Calculated properties

- Sc2MgIn2 (P4/mbm): r2SCAN shear modulus 35.5 GPa, Young's modulus of elasticity 89.9 GPa, Poisson's ratio σ 0.27, D_calc 4.86 g/cm^3, bulk modulus of elasticity 63.8 GPa, elastic anisotropy (universal index) 2.6
- Mg2ZrPt (F-43m): r2SCAN shear modulus 55.5 GPa, Young's modulus of elasticity 143 GPa, Poisson's ratio σ 0.28, D_calc 7.70 g/cm^3, bulk modulus of elasticity 110 GPa, elastic anisotropy (universal index) 1.4
- PrPt4B (P6/mmm): r2SCAN shear modulus 70.8 GPa, Young's modulus of elasticity 190 GPa, Poisson's ratio σ 0.34, D_calc 15.5 g/cm^3, bulk modulus of elasticity 196 GPa, elastic anisotropy (universal index) 0.30
- Sc10Al3Sb3 (P-62m): r2SCAN shear modulus 55.9 GPa, Young's modulus of elasticity 135 GPa, Poisson's ratio σ 0.21, D_calc 4.16 g/cm^3, bulk modulus of elasticity 75.7 GPa, elastic anisotropy (universal index) 0.05
- K2ZnF4 (I4/mmm): r2SCAN shear modulus 23.8 GPa, Young's modulus of elasticity 62.0 GPa, Poisson's ratio σ 0.30, D_calc 3.41 g/cm^3, bulk modulus of elasticity 53.0 GPa, elastic anisotropy (universal index) 0.37
- BaAgCrTe3 (P21/m): r²SCAN+rVV10 shear modulus 19.9 GPa, Young's modulus of elasticity 51.5 GPa, Poisson's ratio σ 0.29, D_calc 6.54 g/cm^3, bulk modulus of elasticity 40.5 GPa, elastic anisotropy (universal index) 1.9
- Sc3Au4Al2 (C2/m): r2SCAN shear modulus 43.5 GPa, Young's modulus of elasticity 115 GPa, Poisson's ratio σ 0.32, D_calc 9.72 g/cm^3, bulk modulus of elasticity 98.3 GPa, elastic anisotropy (universal index) 0.67
- Na3InS3 (C2/c): r²SCAN+rVV10 shear modulus 11.7 GPa, Young's modulus of elasticity 30.9 GPa, Poisson's ratio σ 0.32, D_calc 2.70 g/cm^3, bulk modulus of elasticity 27.5 GPa, elastic anisotropy (universal index) 1.0
- MnInZrF7 (Cmcm): r²SCAN+U shear modulus 23.8 GPa, Young's modulus of elasticity 63.9 GPa, Poisson's ratio σ 0.34, D_calc 4.32 g/cm^3, bulk modulus of elasticity 67.0 GPa, elastic anisotropy (universal index) 2.6
- KTl(CN)4 (I41/a): r2SCAN shear modulus 4.0 GPa, Young's modulus of elasticity 10.6 GPa, Poisson's ratio σ 0.33, D_calc 2.79 g/cm^3, bulk modulus of elasticity 10.4 GPa, elastic anisotropy (universal index) 0.82
- SrSn3Sb4 (Pnma): r²SCAN+rVV10 shear modulus 22.3 GPa, Young's modulus of elasticity 55.2 GPa, Poisson's ratio σ 0.24, D_calc 6.02 g/cm^3, bulk modulus of elasticity 33.9 GPa, elastic anisotropy (universal index) 0.22
- Sc5HfRh6 (Cmmm): r2SCAN shear modulus 47.7 GPa, Young's modulus of elasticity 130 GPa, Poisson's ratio σ 0.36, D_calc 8.46 g/cm^3, bulk modulus of elasticity 156 GPa, elastic anisotropy (universal index) 0.40
- Sc2Mg2C (R-3m): r2SCAN shear modulus 35.4 GPa, Young's modulus of elasticity 88.5 GPa, Poisson's ratio σ 0.25, D_calc 2.48 g/cm^3, bulk modulus of elasticity 58.8 GPa, elastic anisotropy (universal index) 2.3
- AuSi (Cmcm): r2SCAN shear modulus 29.4 GPa, Young's modulus of elasticity 76.5 GPa, Poisson's ratio σ 0.30, D_calc 8.49 g/cm^3, bulk modulus of elasticity 29.6 GPa, elastic anisotropy (universal index) 7.9
- Ca2Mn2C2N (C2/m): r2SCAN shear modulus 58.4 GPa, Young's modulus of elasticity 148 GPa, Poisson's ratio σ 0.27, D_calc 4.17 g/cm^3, bulk modulus of elasticity 106 GPa, elastic anisotropy (universal index) 0.99
- Sr4GaBi4 (P42/nmc): r²SCAN+rVV10 shear modulus 14.1 GPa, Young's modulus of elasticity 37.2 GPa, Poisson's ratio σ 0.32, D_calc 6.41 g/cm^3, bulk modulus of elasticity 34.1 GPa, elastic anisotropy (universal index) 1.7
- InSb: r²SCAN+rVV10 shear modulus 22.5 GPa, Young's modulus of elasticity 57.9 GPa, Poisson's ratio σ 0.29, D_calc 5.67 g/cm^3, bulk modulus of elasticity 45.7 GPa, elastic anisotropy (universal index) 0.60; vs experimental value: shear modulus = 23 GPa (isotropic average), Young's modulus = 61.9 GPa (zincblende, isotropic polycrystal average), Poisson's ratio = 0.298 (isotropic average of measured elastic constants), density = 5.76 g/cm³ (single crystal), bulk modulus = 46.6 GPa (293 K)
- PbZrO3 (R-3): r²SCAN+rVV10 shear modulus 28.2 GPa, Young's modulus of elasticity 71.5 GPa, Poisson's ratio σ 0.27, D_calc 7.00 g/cm^3, bulk modulus of elasticity 26.2 GPa, elastic anisotropy (universal index) 5.0; vs experimental value: PbZrO3 (Pbam): density = 8.3 g/cm³, bulk modulus = 102 GPa
- Mg2IrGa (P63/mmc): r2SCAN shear modulus 43.7 GPa, Young's modulus of elasticity 115 GPa, Poisson's ratio σ 0.32, D_calc 7.42 g/cm^3, bulk modulus of elasticity 100 GPa, elastic anisotropy (universal index) 0.20
- Sc5Mg4Al (P4/mmm): r2SCAN shear modulus 32.5 GPa, Young's modulus of elasticity 81.7 GPa, Poisson's ratio σ 0.26, D_calc 2.59 g/cm^3, bulk modulus of elasticity 56.3 GPa, elastic anisotropy (universal index) 5.1
- LaIrGeSi (Cmcm): r2SCAN shear modulus 47.6 GPa, Young's modulus of elasticity 126 GPa, Poisson's ratio σ 0.32, D_calc 8.93 g/cm^3, bulk modulus of elasticity 119 GPa, elastic anisotropy (universal index) 0.24
- C13H14O4 (P-1): r²SCAN+rVV10 shear modulus 4.6 GPa, Young's modulus of elasticity 12.6 GPa, Poisson's ratio σ 0.35, D_calc 1.33 g/cm^3, bulk modulus of elasticity 13.4 GPa, elastic anisotropy (universal index) 3.3
- WPt5 (Cmmm): r2SCAN shear modulus 89.9 GPa, Young's modulus of elasticity 243 GPa, Poisson's ratio σ 0.35, D_calc 20.9 g/cm^3, bulk modulus of elasticity 276 GPa, elastic anisotropy (universal index) 0.32
- La6SbSe3S2 (C2/m): r²SCAN+rVV10 shear modulus 38.5 GPa, Young's modulus of elasticity 98.4 GPa, Poisson's ratio σ 0.28, D_calc 6.15 g/cm^3, bulk modulus of elasticity 74.1 GPa, elastic anisotropy (universal index) 2.3
- In2WO6 (P212121): r2SCAN shear modulus 58.2 GPa, Young's modulus of elasticity 156 GPa, Poisson's ratio σ 0.34, D_calc 7.62 g/cm^3, bulk modulus of elasticity 164 GPa, elastic anisotropy (universal index) 0.16
- Sc6CoP2 (P-62m): r2SCAN shear modulus 51.1 GPa, Young's modulus of elasticity 129 GPa, Poisson's ratio σ 0.26, D_calc 3.83 g/cm^3, bulk modulus of elasticity 90.5 GPa, elastic anisotropy (universal index) 0.25
- LaPdAl3 (I4mm): r2SCAN shear modulus 46.8 GPa, Young's modulus of elasticity 120 GPa, Poisson's ratio σ 0.28, D_calc 5.30 g/cm^3, bulk modulus of elasticity 90.3 GPa, elastic anisotropy (universal index) 0.14
- Mg3Ta2Al18 (Fd-3m): r2SCAN shear modulus 62.5 GPa, Young's modulus of elasticity 153 GPa, Poisson's ratio σ 0.23, D_calc 3.83 g/cm^3, bulk modulus of elasticity 93.7 GPa, elastic anisotropy (universal index) 0.09
- Y2In5Ga (Pbam): r2SCAN shear modulus 29.8 GPa, Young's modulus of elasticity 77.1 GPa, Poisson's ratio σ 0.29, D_calc 7.18 g/cm^3, bulk modulus of elasticity 62.1 GPa, elastic anisotropy (universal index) 0.02
- Sr2La4Bi3N2 (I4/mmm): r²SCAN+rVV10 shear modulus 30.4 GPa, Young's modulus of elasticity 77.2 GPa, Poisson's ratio σ 0.27, D_calc 6.89 g/cm^3, bulk modulus of elasticity 55.7 GPa, elastic anisotropy (universal index) 0.30
- ZrGe (Fm-3m): r2SCAN shear modulus 53.1 GPa, Young's modulus of elasticity 138 GPa, Poisson's ratio σ 0.30, D_calc 6.65 g/cm^3, bulk modulus of elasticity 116 GPa, elastic anisotropy (universal index) 2.3
- Hf2ZrSb (Cmcm): r2SCAN shear modulus 34.6 GPa, Young's modulus of elasticity 94.1 GPa, Poisson's ratio σ 0.36, D_calc 10.5 g/cm^3, bulk modulus of elasticity 112 GPa, elastic anisotropy (universal index) 2.7